Simulation summary

We ran r2SCAN meta-GGA on SnTiSi2O8 [Pmmm] and found that its mean atomic volume is 9.7 Å³/atom.
When a Zr-for-Y substitution (next to 3 P and 3 Te) in Y8P3Te4Se [R-3m] (1 out of 16) is calculated with r2SCAN meta-GGA, the unit-cell edge length a is 8.250 Å, the lattice constant c is 21.07 Å, the average nearest-neighbor distance at the 6-coordinate dopant site is 2.915 Å and the relative change in mean atomic volume is -1.026 %.
We ran r2SCAN meta-GGA on AgIr3Sc4 [R-3m] and found that its ΔH_f is -0.93 eV per atom.
When an As-for-Sn substitution in cubic antiperovskite SnCa3O (1 out of 8) is calculated with DFT-LDA (remark: doubtful), the total spin moment per cell is 0.003 μ_B and the highest spin moment of any atom is 0.000 μ_B.
We ran r2SCAN meta-GGA on Nb2Sr2BaO8 [R3m] and found that its mean atomic volume is 16.4 Å³/atom.
When a K-for-W substitution (5-fold site) in triclinic W2La2O9 (1 out of 4) is calculated with r2SCAN+D3(BJ), the substitution energy E_sub is 12.74 eV.
When neutral antisite W on the Ti sublattice (12-fold site) in In3WTi4 [P4/mmm] (supercell of 32 atoms) is calculated with HISS, the DOS within ~0.4 eV of E_F is 0.486 states/eV per atom.
We ran HSE06 hybrid DFT on the (10-10) surface plane of Sn6CuAu2Ni3 [P-31m] (18.3 Å thin film) and found that its DOS within ~0.2 eV of E_F is 0.391 states/eV per atom.
We ran mBEEF on neutral antisite Se on the Te sublattice in Zn4Se3Te [I-42m] (32-site supercell, all Δμ = 0 relative to the elemental phases) (remark: doubtful: it includes the strain energy of another functional's geometry) and found that its formation energy is -0.57 eV.
When a (0001)-oriented film of Hg3Eu (approximately 8 Å thick) is calculated with WC (remark: not the ground state), the DOS within ~0.2 eV of E_F is 1.015 states/eV per atom, the spin polarization near the Fermi level is 29.42 % and the highest spin moment of any atom is 6.847 μ_B.
We ran r2SCAN meta-GGA on the (100) surface plane of Ir2TiScLa [I-4m2] (4.3 Å thin film) and found that its surface energy σ is 1.34 J/m^2.
When Al substituting for Sn (3-fold site) in Sn2Ge2STe3 [R3m] (1 in 8) is calculated with DFT (PBEsol), the theoretical occupied-unoccupied gap is 0.000 eV.
When NpLi2Na2O5 [Cm] is calculated with HLE17, the highest spin moment of any atom is 1.483 μ_B.
We ran HSE06 hybrid DFT on a (001)-oriented film of In2PdZr (roughly 10 angstroms thick, using the ordered phase's crystallographic axes, outermost indium atoms replaced by aluminum) and found that its work function is 4.09 eV.
We ran r2SCAN meta-GGA on Bi2Mg2Ba [Fmmm] and found that its mean atomic volume is 32.5 Å³/atom. Experimentally, Bi2Mg2Ba (P-3m1) has a volume of 33.63 Å³/atom (diffraction).
We ran r2SCAN+rVV10 on an O-for-F substitution (site 3 of 3) in Ruddlesden-Popper Ni2K3F7 (1 out of 14) (remark: not the ground state) and found that its total spin moment per cell is 9 μ_B and its highest spin moment of any atom is 1.877 μ_B.
We ran BEEF-vdW on 3R-NbSe2 [R3m] and found that its DOS within ~0.4 eV of E_F is 0.737 states/eV per atom.
We ran HSE06 hybrid DFT on Zn2HfO4 [C2/m] and found that its average distance from Zn to its 4 nearest neighbors is 1.983 Å.
When the (010) surface plane of AlCoTi [Cmcm] (10.4 Å thin film) is calculated with DFT (PBEsol), the work function is 4.35 eV.
We ran HISS on Al2CuNi3 [P4/mmm] and found that its theoretical electronic band gap is 0.00 eV.
When a neutral O vacancy (next to 4 In) in In4SnO8 [C2/m] (26-atom cell) is calculated with DFT (PBEsol), the theoretical largest spacing between adjacent energy levels near the Fermi level is 0.963 eV and the theoretical occupied-unoccupied gap is 0.963 eV.
When WNb3SeTe7 [Cm] is calculated with HSE06 hybrid DFT, the DOS within ~0.4 eV of E_F is 0.511 states/eV per atom.
When CaSrSb [I4/mmm] is calculated with r2SCAN+D3(BJ)+SOC (remark: doubtful), the electron band mass is 0.68 mₑ.
When the (100) surface plane of Nb2ZrN [P4/nmm] (9.8 Å thin film) is calculated with HSE06 hybrid DFT (remark: doubtful: it includes the strain energy of another functional's geometry), the surface energy σ is 2.43 J/m^2.